First-principles data

When a (0001) slab of Ag [R-3m, no. 166] (thickness t = 14.0 Å) is calculated with revPBE, the WF is 4.30 eV. In experiments on Ag (Fm-3m), the work function is 4.7 eV (mean of literature values).
We ran WC on a 2D form of Hf4Se3STe4 and found that its WF is 4.81 eV.
We ran GGA-PBEsol on the (11-20) surface of millerite (NiS) [R3m] (9.4 Å film) and found that its WF is 5.31 eV.
We ran GGA-PBE on an As_O center (next to 1 S) in a sheet of ZrHfSeS3O2 (-2% in-plane biaxial strain, 25% As doping) (remark: doubtful) and found that its WF is 5.05 eV.
When a (110) slab of white tin (Sn) (thickness t = 8.4 Å) is calculated with GGA-PBE, the WF is 4.35 eV. In the lab, Sn (I41/amd) shows a work function of 4.38 eV (clean surface in vacuum).
We ran DFT-LDA on a (100) slab of HgMg2 [Pnma, no. 62] (thickness t = 9.2 Å) and found that its WF is 3.00 eV.
We ran r2SCAN+D3(BJ)-ATM on the (10-10) surface of delta-AuSn [P63/mmc] (7.6 Å film) and found that its WF is 4.28 eV.
We ran DFT-LDA on a (010) slab of PdSe2 [Pa-3, no. 205] (thickness t = 9.4 Å) and found that its WF is 5.13 eV. Experimentally, PdSe2 (puckered pentagonal layered, Pbca) has a work function of 4.88 eV (film, 20 layers, Kelvin probe force microscopy).
We ran GGA-PBE on a P_Te center in a sheet of PtTe2 (7.14% P doping) and found that its WF is 4.57 eV.
When a Se_Te center (next to 1 La and 4 Lu) in a sheet of LaLuTe6 (+2.4% in-plane biaxial strain, 8.33% Se doping) is calculated with GGA-PBEsol, the WF is 5.13 eV.
When a (110) slab of CuRuTiHf [P4mm, no. 99] (thickness t = 4.4 Å) is calculated with GGA-PBE, the WF is 3.57 eV.
When a (111) slab of L12 Pt3V (thickness t = 8.9 Å) is calculated with BLYP, the WF is 4.73 eV.
When a (100) slab of D022 Ni3V [I4/mmm, no. 139] (thickness t = 5.3 Å) is calculated with r²SCAN, the WF is 4.70 eV.
We ran GGA-PBEsol on a (10-10) slab of Ta2ZrC3 [P-3m1, no. 164] (thickness t = 11.0 Å) and found that its WF is 4.46 eV.
When a (11-20) slab of InY2 [P6_3/mmc, no. 194] (thickness t = 5.3 Å) is calculated with vdW-DF-C09, the WF is 2.78 eV.
We ran GGA-PBE on a (010) slab of SnCuNiCo [P2_1/m, no. 11] (thickness t = 8.6 Å) and found that its WF is 4.55 eV.
When a 2D form of GaAuS2 [R3m, no. 160] (1-layer slab) is calculated with PBE+D3(BJ) (remark: doubtful), the WF is 4.25 eV.
When the (100) surface of marcasite-type FeSe2 [Pnnm] (21.2 Å film) is calculated with GGA-PBEsol, the WF is 5.04 eV.
When a (001) slab of MoW [P2_1/m, no. 11] (thickness t = 20.7 Å) is calculated with AM05, the WF is 3.70 eV.
When a (010) slab of OsSbSe [P2_1/c, no. 14] (thickness t = 9.5 Å) is calculated with SCAN, the WF is 4.74 eV.
We ran GGA-PBEsol on a (111) slab of Au (thickness t = 9.4 Å) and found that its WF is 5.28 eV. In the lab, it shows a work function of 5.31 eV (fcc, (111) face).
We ran GGA-PBEsol on a (001) film of Mo (about 11 Å thick, with W for the outermost Mo) and found that its WF is 4.26 eV.
When the (0001) surface of rhombohedral Bi [R-3m] (7.8 Å film) is calculated with GGA-PBEsol, the WF is 4.21 eV. Measurements on Bi (rhombohedral, R-3m) find a work function of 4.34 eV.
When the (100) surface of TaNb3N4 [Imm2] (7.3 Å film) is calculated with r²SCAN, the WF is 4.26 eV.